Bi1 Cs3 S3 in P2$_{1}$3 | DFT-r2SCAN | atomic volume: 40.0 Å3/atom
Ga9Sb7Se9 in R3 | r2SCAN+D4 | atomic volume: 29.7 Å3/atom
Hg1 O14 Pb3 Ru4 in R-3m | DFT-r2SCAN | atomic volume: 12.5 Å3/atom
BiNi2Re2SbO14 in P3 | r2SCAN+U+rVV10 | atomic volume: 13.7 Å3/atom
Ag1 Be7 S16 Tl1 Zn7 in P1 | r2SCANh | atomic volume: 17.7 Å3/atom
cadmium stannate in Pbca | DFT-r2SCAN | atomic volume: 13.0 Å3/atom [expt.: Cd2SnO4 (Pbam): volume = 12.51 Å³/atom (diffraction)]
Cs1 Sb3 Si27 in Cmmm | DFT-r2SCAN | atomic volume: 23.0 Å3/atom
Cu15 In1 S16 Si8 Te16 Zn8 in P1 | r2SCANh | atomic volume: 22.3 Å3/atom
Nb1 Pd1 Se1 Ta6 in P4/nmm | r2SCAN+rVV10 | atomic volume: 17.9 Å3/atom
Ge2 Nb9 S6 in P-62m | DFT-PBEsol | atomic volume: 18.1 Å3/atom
rhodium trifluoride in R-3c | DFT-r2SCAN | atomic volume: 11.7 Å3/atom [expt.: volume = 11.64 Å³/atom (diffraction)]
Bi2 O4 Pt1 in P-1 | r2SCAN+D4 | atomic volume: 14.9 Å3/atom
Ag1 Bi1 Nb4 W2 in Cmcm | DFT-r2SCAN | atomic volume: 19.5 Å3/atom
O26 Re2 Te5 Zn4 in R-3 | r2SCAN+rVV10 | atomic volume: 12.2 Å3/atom
Ba1 O2 Pb1 in P3$_{1}$21 | DFT-r2SCAN | atomic volume: 20.3 Å3/atom
CsY2Sc2GeS4 in R-3m | DFT-r2SCAN | atomic volume: 23.5 Å3/atom